First-principles data

When ordered W₀.₅Mo₀.₅O₃ [Pm] (+2% biaxial strain in the (001) plane, other dimensions held) is calculated with PBE0@PBE, the theoretical band gap is 3.94 eV. We ran DFT (PBEsol) on a 2D form of Bi₂ScSbTe₆ and found that its theoretical band gap is 0.88 eV. We ran PBE0 on Zn₇S₄Se₃ [R3m] (R3m order with 29% unlike pairs) and found that its theoretical band gap is 3.24 eV. When cubic ZrO2 [Fm-3m] is calculated with PBE+U, the theoretical band gap is 3.40 eV. Experiment gives ZrO2 (Fm-3m) a band gap of 5.8 eV (cubic fluorite, indirect). We ran DFT (PBEsol) on CuMnO₂ [P1̄] (at 5 GPa) and found that its theoretical band gap is 0.26 eV. When ordered CuIn₀.₅Al₀.₅O₂ [P3̄m1] (-1.6% biaxial strain in the (0001) plane) is calculated with HSE03, the theoretical band gap is 1.77 eV. We ran DFT (PBE) on Ba₂LaTaO₆ [R3̄] (+2% biaxial strain in the (0001) plane, other dimensions held) and found that its theoretical band gap is 3.53 eV. When LiLaBr₄ [R3̄m] is calculated with HSE06 hybrid DFT, the theoretical band gap is 3.19 eV. We ran TPSS on In4Se3S [P3m1] and found that its theoretical band gap is 0.54 eV. When trigonal Te (-1.6% uniaxial strain along [1-100]) is calculated with DFT (PBEsol), the theoretical band gap is 0.00 eV. Measurements on unstrained Te (P3121) find a band gap of 0.33 eV. When CsInOS [Pmm2] (at 1.5 GPa) is calculated with HSE06@PBE, the theoretical band gap is 1.29 eV. We ran DFT (PBEsol) on ordered InP₀.₅As₀.₅ [P4̄m2] (remark: doubtful: so small a gap may close between the k-points) and found that its theoretical band gap is 0.08 eV. We ran PBE+D3 on ordered Sn₀.₅Si₀.₅C [P6₃mc] (+0.75% uniaxial strain along [11-20]) and found that its theoretical band gap is 1.58 eV. When β-HgS [F-43m] is calculated with B3PW91, the theoretical band gap is 0.38 eV. Experiment gives HgS (F-43m) an optical gap of 0.54 eV (film, absorption edge from transmission and reflection). When ordered Mg₀.₅Cd₀.₅Te [P4̄m2] is calculated with HSE06@PBE, the theoretical band gap is 2.08 eV. When La2GaScO6 [P4/mmm] (at 5 GPa) is calculated with DFT-LDA, the theoretical band gap is 2.84 eV. When CoZnTe2 [P3m1] is calculated with DFT (PBEsol), the theoretical band gap is 0.00 eV. When diamond cubic Si [Fd-3m] is calculated with GW (G0W0@PBE), the theoretical band gap is 1.17 eV. In the lab, it shows a band gap of 1.1 eV (diamond structure, 0 K). When Tl₂SnPbI₆ [P4/m] (on the lattice of Cs2SnPbI6) is calculated with DFT (PBE), the theoretical band gap is 1.27 eV. When cubic BAs [F-43m] is calculated with DFT (PBEsol), the theoretical band gap is 1.11 eV. As measured, it has a band gap of 1.81 eV (cubic). We ran LAK on NASICON-type RbSn₂P₃O₁₂ (+0.8% uniaxial strain along [0001]) and found that its theoretical band gap is 4.78 eV. When ordered WS₀.₅Se₁.₅ [P2₁/m] is calculated with GFN1-xTB (tight binding), the theoretical band gap is 1.35 eV. We ran DFT-LDA on Ni₂MnIn [Fm3̄m] and found that its theoretical band gap is 0.00 eV. When ordered InCl₀.₅I₀.₅ [Amm2] (+1.5% uniaxial strain along [010]) is calculated with PBE+D2, the theoretical band gap is 0.90 eV.